Simulation summary

Compound & Symmetry & Case & Theory & Remark & Electron affinity [eV] & experimental value \\
\hline
TiSnSe4 & Imma & (110) surface, 10.4 Å film & PBEsol & - & 5.3 & - \\
SSeW & P-3m1 & ultrathin sheet, 2L & r2SCAN & - & 4.3 & - \\
ordered Ga$_{0.8}$Al$_{0.2}$P (11-20) surface & R3m & t$_{film}$ = 7.7 Å & HSE03 & - & 4.1 & - \\
HfO$_{6}$SnSr$_{2}$ (100) surface & I4/m & t$_{film}$ = 5.7 Å & PBEsol & - & 2.5 & - \\
ordered AsSbSe$_{0.5}$TeS$_{1.5}$ & - & ultrathin sheet & HSE06@PBE & doubtful & 4.9 & - \\
ordered Sn$_{0.5}$Ge$_{0.5}$Se$_{2}$ & - & ultrathin sheet & LDA & - & 5.8 & - \\
N$_{2}$SiZn (11-20) surface & R-3m & t$_{film}$ = 5.7 Å & revPBE+D3(BJ) & - & 3.7 & - \\
wurtzite InAs & P63mc & (11-20) surface, 8.6 Å film & PBEsol+D3(BJ) & - & 4.1 & InAs (F-43m): electron affinity = 4.88 eV \\
hexagonal diamond Sn (0001) surface & P6$_{3}$/mmc & 3.9-Å-thick slab passivated with hydrogen & LDA & - & 4.7 & - \\
ordered Mg$_{0.5}$Zn$_{0.5}$O (110) surface & P4/mmm & t$_{film}$ = 8.4 Å & HSE06@PBE & - & 2.6 & - \\
HgP$_{4}$ (010) surface & P2$_{1}$/c & t$_{film}$ = 13.0 Å & r²SCAN+rVV10 & - & 4.4 & - \\
BeS$_{3}$Zn$_{2}$ (11-20) surface & P3m1 & t$_{film}$ = 3.7 Å & HSE06@PBE & - & 2.6 & - \\
MoSeTe & R3m & sheet, 2 layers & WC & doubtful & 3.5 & - \\
α-quartz SiO2 & P3221 & (0001) surface, 9.1 Å film & r2SCAN & - & 4.5 & SiO2 (amorphous): electron affinity = 0.9 eV (298 K) \\
ordered Al$_{0.5}$Ga$_{0.5}$As (100) surface & P-4m2 & t$_{film}$ = 14.3 Å & HSE06@PBE & - & 4.0 & - \\
ordered Cd$_{0.5}$Hg$_{0.5}$S$_{0.5}$Te$_{0.5}$ (11-20) surface & R3m & t$_{film}$ = 8.7 Å & PBEsol & - & 4.5 & - \\
zinc-blende GaP & F-43m & (110) surface, 5.8 Å film & PBE & - & 5.0 & electron affinity = 3.74 eV ((110) face, photoemission ionisation energy less the band gap) \\
ordered Si$_{0.5}$Ge$_{0.5}$ (0001) surface & P-6m2 & 19.4-Å-thick slab passivated with hydrogen & PBE & - & 3.7 & - \\
Bi2Sb2SeTe5 & C2/m & sheet, 1 layer & r²SCAN+rVV10 & - & 4.3 & - \\
Cd2ZnTe3 & P3m1 & (11-20) surface, 6.7 Å film & HSE06 & - & 3.4 & - \\
In2NP & P3m1 & (11-20) surface, 3.9 Å film & PBE & - & 3.8 & - \\
GeSb$_{2}$Se$_{4}$ & R3m & ultrathin sheet, 1 monolayer & r2SCAN & doubtful & 5.5 & - \\
ordered Ga$_{0.5}$Al$_{1.5}$O$_{3}$ (11-20) surface & R-3 & t$_{film}$ = 4.8 Å & PBEsol & - & 4.0 & - \\
BiI3 & - & sheet & r2SCAN & - & 3.9 & - \\
c-Si (110) surface & - & 11.6-Å-thick slab passivated with hydrogen & PBE & - & 3.7 & - \\
ordered HfS$_{1.5}$Se$_{0.5}$ & - & neutral hafnium-site vacancy (next to 5 S and 1 Se) in a sheet, 36 atoms per supercell & LDA & - & 5.2 & - \\
CdCl2 & - & sheet & HSE06@PBE & - & 3.7 & - \\
Pb3SeTe2 & I4/mmm & (110) surface, 9.5 Å film & PBE+rVV10L & - & 3.8 & - \\
MgO & - & (110)-oriented film, ca. 7 Å thick, outermost magnesium exchanged for zinc & RPBE & - & 4.5 & - \\
rock-salt SnTe & Fm-3m & (001) surface, 6.3 Å film & revPBE & - & 3.1 & SnTe (Fm-3m): electron affinity = 4.2 eV (8e+20 carriers per cm³, from Al-Al2O3-SnTe junction, tunnelling) \\
GeN$_{4}$SiSn (010) surface & P2$_{1}$/m & t$_{film}$ = 7.8 Å & r²SCAN+D3(BJ) & - & 5.4 & - \\
Br$_{2}$Pb (100) surface & P4$_{2}$/mnm & t$_{film}$ = 17.6 Å & PBE & - & 3.9 & - \\